[MACE-MPA-0 (machine-learned potential)] L12 Pt₃Zn: shear modulus (Hill average) = 65.32 GPa, Young's modulus (Hill average) = 176.8 GPa, elastic constant C11 = 253.8 GPa, elastic constant C12 = 175.0 GPa, elastic constant C44 = 91.65 GPa, Poisson's ratio (Hill average) = 0.353
[MACE-MPA-0 (machine-learned potential)] MgZn₂Se₃ in Imm2: shear modulus (Hill average) = 22.06 GPa, Young's modulus (Hill average) = 58.05 GPa, Poisson's ratio (Hill average) = 0.316, longitudinal speed of sound in a polycrystal = 4.331 km/s, transverse speed of sound in a polycrystal = 2.248 km/s, elastic Debye temperature = 256.7 K
[PBEsol] InAlAsBi in Pmm2 (remark: doubtful): shear modulus (Hill average) = 23.02 GPa, Young's modulus (Hill average) = 59.70 GPa, Poisson's ratio (Hill average) = 0.297, longitudinal speed of sound in a polycrystal = 3.667 km/s, transverse speed of sound in a polycrystal = 1.970 km/s, elastic Debye temperature = 211.2 K
[SevenNet-0 (machine-learned potential)] MoGeSi in I4mm: shear modulus (Hill average) = 54.05 GPa, Young's modulus (Hill average) = 148.1 GPa, elastic constant C11 = 240.9 GPa, elastic constant C12 = 151.1 GPa, elastic constant C13 = 149.3 GPa, elastic constant C33 = 358.1 GPa
[r²SCAN] pyrite-type tin dioxide in Pa3̄: shear modulus (Hill average) = 115.7 GPa, Young's modulus (Hill average) = 298.8 GPa, elastic constant C11 = 384.5 GPa, elastic constant C12 = 165.8 GPa, elastic constant C44 = 120.2 GPa; vs experiment: SnO2 (P42/mnm): shear modulus = 101.8 GPa (single crystal, average of measured elastic constants), Young's modulus = 230 GPa (typical, dense ceramic)
[Stillinger-Weber (force field)] ordered CdS₀.₇₅Te₀.₂₅ in P3m1: shear modulus (Hill average) = 32.95 GPa, Young's modulus (Hill average) = 82.71 GPa, elastic constant C11 = 101.0 GPa, elastic constant C12 = 35.19 GPa, elastic constant C13 = 31.63 GPa, elastic constant C33 = 107.5 GPa
[MACE-MPA-0 (machine-learned potential)] HfO2 in Pca21: shear modulus (Hill average) = 104.6 GPa, Young's modulus (Hill average) = 268.7 GPa, Poisson's ratio (Hill average) = 0.284, longitudinal speed of sound in a polycrystal = 5.787 km/s, transverse speed of sound in a polycrystal = 3.178 km/s, elastic Debye temperature = 470.7 K; vs experiment: HfO2 (P21/c): shear modulus = 109.2 GPa (powder, sonic resonance at room temperature), Debye temperature = 484 K (polycrystal, from elastic constants, from sonic-resonance elastic moduli); HfO2 (monoclinic, P21/c): Young's modulus = 246 GPa (ceramic, 298 K); HfO2 (phase not stated): Poisson's ratio = 0.25 (bulk value)
[SevenNet-l3i5 (machine-learned potential)] Th₂Al in I4/mcm: shear modulus (Hill average) = 21.87 GPa, Young's modulus (Hill average) = 59.56 GPa, elastic constant C11 = 103.7 GPa, elastic constant C12 = 74.40 GPa, elastic constant C13 = 55.77 GPa, elastic constant C33 = 81.70 GPa
[MACE-MPA-0 (machine-learned potential)] BaSrRuTiO₆ in P4/nmm: shear modulus (Hill average) = 77.69 GPa, Young's modulus (Hill average) = 201.3 GPa, highest zone-centre vibration of the computed cell = 733.1 cm⁻¹, energy relative to the F-43m order = 21.21 meV/atom
[PET-OMat-S+D3(BJ) (machine-learned potential)] ordered ZrI₁.₅Br₁.₅ in Pm: shear modulus (Hill average) = 9.21 GPa, Young's modulus (Hill average) = 22.96 GPa
[MACE-MPA-0 (machine-learned potential)] Nb₂RuCo in P4/mmm (remark: doubtful: it relaxed to a cell whose proportions differ from the given one's by over 8%): shear modulus (Hill average) = 44.12 GPa, Young's modulus (Hill average) = 123.4 GPa, Poisson's ratio (Hill average) = 0.398, longitudinal speed of sound in a polycrystal = 5.278 km/s, transverse speed of sound in a polycrystal = 2.173 km/s, elastic Debye temperature = 294.5 K
[PBEsol] ilmenite-type zinc metastannate: shear modulus (Hill average) = 44.46 GPa, Young's modulus (Hill average) = 122.2 GPa, elastic constant C11 = 293.6 GPa, elastic constant C12 = 150.1 GPa, elastic constant C13 = 99.03 GPa